Calculated properties

monoclinic Na2Ca3Si3O10 (C2/c, no. 15) by HSE → computed band gap 6.23 eV
(11-22)-oriented hexagonal Ti5Sn3 surface (P63/mcm, no. 193) by LDA → electron work function 4.25 eV
La2PdI2 (R-3m) by HSE → computed band gap 0.00 eV
orthorhombic CaPdIn2 (Cmcm, no. 63) by r²SCAN → density 6.87 g cm⁻³, energy relative to the most stable decomposition products -42 meV atom⁻¹, cohesive energy E_c 3.46 eV atom⁻¹, electronic density of states at the Fermi level N(E_F) 0.39 per eV per atom
hexagonal Zr5Sn3 (P63/mcm, no. 193) by r²SCAN → computed band gap 0.00 eV; vs experiment: band gap = 0 eV (a metal, no gap)
La32PN31 (Pm-3m), (210) surface by r²SCAN → γ_surf 0.81 J m⁻²
tetragonal Cu8AgAl27As18Se18 (P-4m2, no. 115) by r²SCANh → computed fundamental gap including spin–orbit effects 1.99 eV, density 4.25 g cm⁻³, energy relative to the most stable decomposition products 14 meV atom⁻¹
Zn2SnSiAs4 (I-4) by r²SCAN → cell volume per atom 23.3 Å3/atom
monoclinic Pd5B (P21/c, no. 14), argon interstitial by r²SCAN → relaxation volume Ω_rel of an interstitial argon atom 29.8 Å^3, ΔM_tot of the cell on adding one Ar atom 0.00 μ_B
(210)-oriented cubic RhBe surface (Pm-3m, no. 221) by r²SCAN → electron work function 4.56 eV
hexagonal CaAg2Zn3 (P6/mmm, no. 191) by GGA-PBEsol → formation energy per atom -0.25 eV atom⁻¹
tetragonal magnesium indium sulfide (MgIn2S4) (P4122, no. 91), (211)-oriented surface by r²SCAN → γ_surf 0.57 J m⁻²
hexagonal Zr3Al3C5 (P63/mmc, no. 194) by r²SCAN → γ (most stable face and termination) 1.66 J m⁻², WF of the most easily formed facet in its most stable termination 4.34 eV
orthorhombic Sc3Bi2Te (Cmcm, no. 63) by r²SCAN+rVV10 → density 7.06 g cm⁻³, energy relative to the most stable decomposition products -8 meV atom⁻¹, cohesive energy E_c 4.42 eV atom⁻¹, electronic density of states at the Fermi level N(E_F) 0.43 per eV per atom
Cu2HgSiTe2Se2 (C2), (100) surface by r²SCAN (remark: may be polar) → γ_surf 0.58 J m⁻²
(001)-oriented monoclinic Cu2ZnSiSeS3 surface (Cm, no. 8) by r²SCAN+rVV10 → χ (semilocal DFT) 3.29 eV, ionization potential (semilocal DFT) 4.76 eV
TaBeB (P63/mmc), (10-12) surface by r²SCAN → electron work function 4.70 eV
Na2Mg(SO3)2·2H2O (P-1) by HSE → computed min. direct gap 6.68 eV
monoclinic La4Ge5Si2 (P2/m, no. 10) by r²SCAN → modulus of rigidity 44 GPa, E 110 GPa
cubic Hg3In (Pm-3m, no. 221) by r²SCAN → density 11.52 g cm⁻³, energy relative to the most stable decomposition products 11 meV atom⁻¹, cohesive energy E_c 0.94 eV atom⁻¹, electronic density of states at the Fermi level N(E_F) 0.27 per eV per atom
BiInTe (P-3m1) by vdW-DF-cx → magnetic moment 0.00 μB/atom
tetragonal BaCuF4 (I4/mcm, no. 140) by r²SCAN → magnetic moment 0.00 μB/atom
triclinic Rh6Pd5 (P-1, no. 2) by r²SCAN → density 12.16 g cm⁻³, energy relative to the most stable decomposition products 90 meV atom⁻¹, cohesive energy E_c 4.74 eV atom⁻¹, electronic density of states at the Fermi level N(E_F) 1.59 per eV per atom
(111)-oriented double perovskite Ba2MnMoO6 surface by r²SCAN → γ_surf 0.98 J m⁻²
(310)-oriented cubic AcAlO3 surface (Pm-3m, no. 221) by r²SCAN+rVV10 → γ_surf 2.04 J m⁻²
hexagonal Hf3SiC2 (P63/mmc, no. 194) by r²SCAN → compression modulus 190 GPa
(0001)-oriented CdI2-type hafnium ditelluride surface by r²SCAN+D4 → electron work function 4.87 eV
tetragonal LaAgSb2 (P4/nmm, no. 129) by the RPA on formation and cohesion (on r²SCAN's orbitals) → energy of formation from the elements within the RPA -0.80 eV atom⁻¹
o'-phosphorus pentoxide (Pnma, no. 62), scheme: MBD-FI, parts: layers by HSE06+TS (on r²SCAN+rVV10's structures) → exfoliation energy per unit area (HSE06+TS-vdW) 38.0 meV Å⁻²
orthorhombic Er2(CN2)NBr (Cmmm, no. 65) by G₀W₀@r²SCAN (remark: 4f levels left out) → computed QP gap at the G0W0 level 3.32 eV
α-phosphorus sesquisulfide by the Bethe-Salpeter equation (on r²SCAN's bands) → lowest singlet exciton binding energy from the Bethe–Salpeter equation 0.881 eV, energy difference ΔE between the first non-dark singlet state and the lowest singlet state 16 meV, exciton singlet–triplet splitting 261.9 meV
HfZr3N2 (Amm2) by r²SCAN → density 8.33 g cm⁻³, energy relative to the most stable decomposition products 3 meV atom⁻¹, cohesive energy E_c 6.87 eV atom⁻¹, electronic density of states at the Fermi level N(E_F) 0.42 per eV per atom